DFT results

DFT-PBEsol predicts that RuCo5 (Amm2) has a volume of 10.8 Å³ per atom.
Stillinger-Weber (force field) gives Cd4SSeTe2 (Pm) (1 GPa) a volume of 29.3 Å³ per atom.
PET-OMat-S (machine-learned potential) predicts that Ta6GaPb (Pm-3) has a volume of 18.5 Å³ per atom.
PET-MAD-S 1.6 (machine-learned potential) gives LiInIr4O8 (F-43m) (-2% biaxial strain in the (001) plane) a volume of 11.8 Å³ per atom.
DFT-PBE predicts that ordered GaAs0.25P0.75 (P-43m) (+2.4% strain applied along the [110] axis) has a volume of 21.8 Å³ per atom.
DFT-PBEsol gives K2CaC2O6 (R-3m) (+1.5% strain applied along the [1-100] axis) a volume of 13.7 Å³ per atom. When unstrained K2CaC2O6 (R-3m) is measured, the volume is 13.83 Å³/atom (diffraction).
PET-MAD-S 1.6 (machine-learned potential) gives WGeSi (I4mm) (biaxial ε∥ = +2.25%, (100) plane) a volume of 14.7 Å³ per atom.
DFT (LDA) predicts that zinc germanium arsenide (P-4m2) has a volume of 21.8 Å³ per atom. Experimentally, ZnGeAs2 (I-42d) has a volume of 22.40 Å³/atom (diffraction).
non-SCC DFTB (tight binding) predicts that beta-cristobalite SiO2 (I-42d) (+1% biaxial strain in the (001) plane) has a volume of 14.3 Å³ per atom. Experiment gives unstrained SiO2 (P3121) a volume of 12.58 Å³/atom (diffraction).
DFT (LDA) predicts that cesium germanium chloride (R3m) has a volume of 26.9 Å³ per atom.
MACE-MPA-0 (machine-learned potential) predicts that Li2Sc2SiGe3O12 (P1) has a volume of 12.3 Å³ per atom.
r2SCAN+D3(BJ) gives Bi2Sb4SeTe8 (Cm) (biaxial ε∥ = +1.5%, (100) plane) a volume of 33.4 Å³ per atom.
PET-OMat-S (machine-learned potential) predicts that MgSO4 (Cmcm) (+2.4% uniaxial strain along [010]) has a volume of 11.7 Å³ per atom. Experiment gives unstrained MgSO4 (Cmcm) a volume of 11.03 Å³/atom (300 K, diffraction).
SevenNet-0+D3(BJ) (machine-learned potential) gives Pb2SnTiO6 (P4/mmm) a volume of 13.1 Å³ per atom.
MACE-MPA-0 (machine-learned potential) gives Ag3Hg (Pm-3m) a volume of 19.0 Å³ per atom.
DFT-PBE predicts that CsCl-type CsAu (Pm-3m) (-2% uniaxial strain along [110]) has a volume of 41.4 Å³ per atom. As measured, unstrained CsAu (Pm-3m) has a volume of 38.60 Å³/atom (293 K, diffraction).